{"compound": "Hf3S4Se2", "space_group": "No. 12", "method": "PET-OMAD-S+D3(BJ) (machine-learned potential)", "Voigt–Reuss–Hill shear modulus [GPa]": 32.98, "Young's modulus (Voigt–Reuss–Hill average) [GPa]": 79.53, "Poisson's ratio (Voigt–Reuss–Hill average)": 0.206}
{"compound": "NaLi3Sb2Nb2O12", "space_group": "No. 146", "method": "PBE", "Voigt–Reuss–Hill shear modulus [GPa]": 91.65, "Young's modulus (Voigt–Reuss–Hill average) [GPa]": 221.7, "elastic stiffness c11 [GPa]": 239.1, "elastic stiffness c12 [GPa]": 48.96, "elastic stiffness c13 [GPa]": 81.69, "elastic stiffness c33 [GPa]": 244.1}
{"compound": "Al5Ga3B2As10", "space_group": "No. 160", "method": "PET-OMat-S (machine-learned potential)", "Voigt–Reuss–Hill shear modulus [GPa]": 42.48, "Young's modulus (Voigt–Reuss–Hill average) [GPa]": 106.1, "elastic stiffness c11 [GPa]": 127.7, "elastic stiffness c12 [GPa]": 43.10, "elastic stiffness c13 [GPa]": 34.42, "elastic stiffness c33 [GPa]": 156.0}
{"compound": "MnNi3Ti2O8", "space_group": "No. 166", "method": "SevenNet-0 (machine-learned potential)", "Voigt–Reuss–Hill shear modulus [GPa]": 53.40, "Young's modulus (Voigt–Reuss–Hill average) [GPa]": 143.1, "largest normal-mode wavenumber at the simulation cell's Brillouin-zone center [cm^-1]": 699.6, "ΔH_mix relative to Ni2TiO4 (Fd-3m) and Mn2TiO4 (Fd-3m) [meV atom⁻¹]": 8.456, "Poisson's ratio (Voigt–Reuss–Hill average)": 0.340, "aggregate compressional wave velocity V_P [km s⁻¹]": 6.689}
{"compound": "Be2Zn4Te2SSe3", "space_group": "No. 8", "method": "PET-OMat-S (machine-learned potential)", "Voigt–Reuss–Hill shear modulus [GPa]": 28.67, "Young's modulus (Voigt–Reuss–Hill average) [GPa]": 73.29, "largest normal-mode wavenumber at the simulation cell's Brillouin-zone center [cm^-1]": 473.1, "ΔH_mix relative to Be2Zn4S3Se3 (P1) and Be2Zn4Te3Se3 (P1) [meV atom⁻¹]": 42.08, "Poisson's ratio (Voigt–Reuss–Hill average)": 0.278, "aggregate compressional wave velocity V_P [km s⁻¹]": 4.373}
{"compound": "cubic perovskite BaSnO3", "method": "PBEsol", "Voigt–Reuss–Hill shear modulus [GPa]": 96.43, "Young's modulus (Voigt–Reuss–Hill average) [GPa]": 238.7, "elastic stiffness c11 [GPa]": 284.9, "elastic stiffness c12 [GPa]": 84.88, "elastic stiffness c44 [GPa]": 94.11, "Poisson's ratio (Voigt–Reuss–Hill average)": 0.237, "lab value": "shear modulus = 99.9 GPa (cubic, ceramic, 298 K, about 95% dense), Young's modulus = 244 GPa (cubic, ceramic, 298 K, about 95% dense), Poisson's ratio = 0.22 (cubic, ceramic)"}
{"compound": "In3GaSbP3", "space_group": "No. 160", "method": "PBEsol+D3(BJ)-ATM", "Voigt–Reuss–Hill shear modulus [GPa]": 30.83, "Young's modulus (Voigt–Reuss–Hill average) [GPa]": 80.16, "largest normal-mode wavenumber at the simulation cell's Brillouin-zone center [cm^-1]": 319.6, "ΔH_mix relative to In4SbP3 (P-43m) and Ga4SbP3 (P-43m) [meV atom⁻¹]": 12.46, "Poisson's ratio (Voigt–Reuss–Hill average)": 0.300, "Vickers hardness (empirical model) [GPa]": 4.655}
{"compound": "Ag5CuSn2", "space_group": "Pm", "method": "PET-OMAD-S (machine-learned potential)", "Voigt–Reuss–Hill shear modulus [GPa]": 27.57, "Young's modulus (Voigt–Reuss–Hill average) [GPa]": 75.46, "Poisson's ratio (Voigt–Reuss–Hill average)": 0.368}
{"compound": "NaAgLi2Se2", "space_group": "No. 115", "method": "PET-OMat-S (machine-learned potential)", "Voigt–Reuss–Hill shear modulus [GPa]": 11.56, "Young's modulus (Voigt–Reuss–Hill average) [GPa]": 31.21, "ΔH_mix relative to NaLiSe (F-43m) and AgLiSe (F-43m) [meV atom⁻¹]": 5.920}
{"compound": "Ti2TaNi3Ge3", "space_group": "Amm2", "method": "PET-OMat-S (machine-learned potential)", "Voigt–Reuss–Hill shear modulus [GPa]": 67.86, "Young's modulus (Voigt–Reuss–Hill average) [GPa]": 178.8, "largest normal-mode wavenumber at the simulation cell's Brillouin-zone center [cm^-1]": 297.8, "Poisson's ratio (Voigt–Reuss–Hill average)": 0.317, "aggregate compressional wave velocity V_P [km s⁻¹]": 5.378, "S-wave velocity of the polycrystalline material [km s⁻¹]": 2.783}
{"compound": "Na4Zn3HgAs4", "space_group": "No. 121", "method": "PET-OMat-S (machine-learned potential)", "Voigt–Reuss–Hill shear modulus [GPa]": 16.46, "Young's modulus (Voigt–Reuss–Hill average) [GPa]": 42.81, "largest normal-mode wavenumber at the simulation cell's Brillouin-zone center [cm^-1]": 193.3, "ΔH_mix relative to NaZnAs (P4/nmm) and NaHgAs (P4/nmm) [meV atom⁻¹]": 11.51, "Poisson's ratio (Voigt–Reuss–Hill average)": 0.301, "aggregate compressional wave velocity V_P [km s⁻¹]": 3.408}
{"compound": "Sn3S5Se", "space_group": "No. 146", "method": "PET-OMat-S+D3(BJ) (machine-learned potential)", "Voigt–Reuss–Hill shear modulus [GPa]": 16.23, "Young's modulus (Voigt–Reuss–Hill average) [GPa]": 40.70, "elastic stiffness c11 [GPa]": 123.2, "elastic stiffness c12 [GPa]": 33.61, "elastic stiffness c13 [GPa]": 12.50, "elastic stiffness c33 [GPa]": 13.20}
{"compound": "Ni5Pd3Ag2Cu2In4", "space_group": "Cm", "method": "SevenNet-0 (machine-learned potential)", "Voigt–Reuss–Hill shear modulus [GPa]": 25.09, "Young's modulus (Voigt–Reuss–Hill average) [GPa]": 70.49, "largest normal-mode wavenumber at the simulation cell's Brillouin-zone center [cm^-1]": 205.3, "ΔH_mix relative to Ni4AgCuIn2 (Pm) and Pd4AgCuIn2 (Pm) [meV atom⁻¹]": 10.68}
{"compound": "Ti2Nb2CN3", "space_group": "No. 139", "method": "PET-OMat-S (machine-learned potential)", "Voigt–Reuss–Hill shear modulus [GPa]": 153.0, "Young's modulus (Voigt–Reuss–Hill average) [GPa]": 387.3, "largest normal-mode wavenumber at the simulation cell's Brillouin-zone center [cm^-1]": 624.1, "ΔH_mix relative to TiNbN2 (P4/mmm) and TiNbC2 (P4/mmm) [meV atom⁻¹]": -32.76}
{"compound": "NaCuO2", "space_group": "No. 12", "method": "PBE", "Voigt–Reuss–Hill shear modulus [GPa]": 30.41, "Young's modulus (Voigt–Reuss–Hill average) [GPa]": 78.63, "Poisson's ratio (Voigt–Reuss–Hill average)": 0.293, "aggregate compressional wave velocity V_P [km s⁻¹]": 5.073, "S-wave velocity of the polycrystalline material [km s⁻¹]": 2.747, "Debye characteristic temperature from elastic data [K]": 396.3}
{"compound": "K5AuSb2", "space_group": "No. 166", "method": "PBE", "Voigt–Reuss–Hill shear modulus [GPa]": 6.19, "Young's modulus (Voigt–Reuss–Hill average) [GPa]": 16.52, "elastic stiffness c11 [GPa]": 30.68, "elastic stiffness c12 [GPa]": 14.01, "elastic stiffness c13 [GPa]": 4.18}
{"compound": "In4TeSe2S", "space_group": "No. 156", "method": "PBE+D3(BJ)", "Voigt–Reuss–Hill shear modulus [GPa]": 13.86, "Young's modulus (Voigt–Reuss–Hill average) [GPa]": 35.68, "elastic stiffness c11 [GPa]": 61.21, "elastic stiffness c12 [GPa]": 20.70}
{"compound": "FeTi", "space_group": "No. 221", "method": "PET-OMat-S (machine-learned potential)", "Voigt–Reuss–Hill shear modulus [GPa]": 93.75, "Young's modulus (Voigt–Reuss–Hill average) [GPa]": 240.3, "elastic stiffness c11 [GPa]": 347.1, "elastic stiffness c12 [GPa]": 101.3, "elastic stiffness c44 [GPa]": 78.11, "Poisson's ratio (Voigt–Reuss–Hill average)": 0.281, "lab value": "C11 = 310 GPa (B2 (CsCl type), ultrasonic resonance and velocity), C12 = 86 GPa (B2 (CsCl type), ultrasonic resonance and velocity), C44 = 74.9 GPa (B2 (CsCl type), ultrasonic resonance and velocity)"}
{"compound": "GaP", "method": "PBE+D4", "Voigt–Reuss–Hill shear modulus [GPa]": 53.65, "Young's modulus (Voigt–Reuss–Hill average) [GPa]": 133.2, "elastic stiffness c11 [GPa]": 135.5, "elastic stiffness c12 [GPa]": 61.17, "elastic stiffness c44 [GPa]": 68.65, "Poisson's ratio (Voigt–Reuss–Hill average)": 0.242, "lab value": "shear modulus = 55.3 GPa (isotropic average of measured elastic constants), Young's modulus = 142 GPa, C11 = 140.5 GPa (quoted from Yogurtcu et al. 1981), C12 = 62.53 GPa (single crystal, 300 K), C44 = 70.47 GPa (single crystal, 300 K), Poisson's ratio = 0.31 (single crystal)"}
{"compound": "AlGa3P2As2", "space_group": "No. 6", "method": "PET-OMAD-S (machine-learned potential)", "Voigt–Reuss–Hill shear modulus [GPa]": 40.52, "Young's modulus (Voigt–Reuss–Hill average) [GPa]": 102.3, "ΔH_mix relative to Al2PAs (Pmn21) and Ga2PAs (Pmn21) [meV atom⁻¹]": -0.690, "Poisson's ratio (Voigt–Reuss–Hill average)": 0.262, "Vickers hardness (empirical model) [GPa]": 6.119, "aggregate compressional wave velocity V_P [km s⁻¹]": 5.384}
{"compound": "Ca6SiCO2", "space_group": "Fm-3m", "method": "LDA", "remark": "doubtful", "Voigt–Reuss–Hill shear modulus [GPa]": 57.64, "Young's modulus (Voigt–Reuss–Hill average) [GPa]": 137.7, "Poisson's ratio (Voigt–Reuss–Hill average)": 0.195, "aggregate compressional wave velocity V_P [km s⁻¹]": 7.356, "S-wave velocity of the polycrystalline material [km s⁻¹]": 4.530, "Debye characteristic temperature from elastic data [K]": 562.9}
{"compound": "YCoNi3B", "space_group": "No. 21", "method": "SevenNet-l3i5 (machine-learned potential)", "Voigt–Reuss–Hill shear modulus [GPa]": 61.10, "Young's modulus (Voigt–Reuss–Hill average) [GPa]": 162.5, "largest normal-mode wavenumber at the simulation cell's Brillouin-zone center [cm^-1]": 611.0, "ΔH_mix relative to YNi4B (P6/mmm) and YCo4B (P6/mmm) [meV atom⁻¹]": 16.25, "Poisson's ratio (Voigt–Reuss–Hill average)": 0.330, "aggregate compressional wave velocity V_P [km s⁻¹]": 5.676}
{"compound": "Zr3Cu3PdSi2", "space_group": "No. 189", "method": "SevenNet-l3i5 (machine-learned potential)", "Voigt–Reuss–Hill shear modulus [GPa]": 49.15, "Young's modulus (Voigt–Reuss–Hill average) [GPa]": 130.3, "elastic stiffness c11 [GPa]": 168.8, "elastic stiffness c12 [GPa]": 79.92, "elastic stiffness c13 [GPa]": 115.2, "elastic stiffness c33 [GPa]": 181.4}
{"compound": "Sn2GeSiO8", "space_group": "No. 10", "method": "rigid-ion Morse (force field)", "Voigt–Reuss–Hill shear modulus [GPa]": 129.2, "Young's modulus (Voigt–Reuss–Hill average) [GPa]": 331.2, "largest normal-mode wavenumber at the simulation cell's Brillouin-zone center [cm^-1]": 927.8, "Poisson's ratio (Voigt–Reuss–Hill average)": 0.282, "aggregate compressional wave velocity V_P [km s⁻¹]": 8.265, "S-wave velocity of the polycrystalline material [km s⁻¹]": 4.555}